DFT results

r²SCAN gives monoclinic Mg4O5Sr [No. 12] (biaxially strained by +3% in the (001) plane) an electron band mass of 0.36 m_0.

LDA gives tetragonal As2Ta3 [No. 83] a density of states within about 0.4 eV of the Fermi energy of 0.520 states/eV per atom.

r2SCAN+D3(BJ) gives monoclinic C6H7N3O3 [No. 14] (biaxially strained by +0.8% in the (001) plane) an average volume per atom of 8.9 Å3/atom. Experimentally, unstrained C6H7N3O3 (P21/c) has a volume of 9.12 Å³/atom (100 K, diffraction).

MVS gives C10H10O4Se2 [P-1] an electron band mass of 1.77 m_0.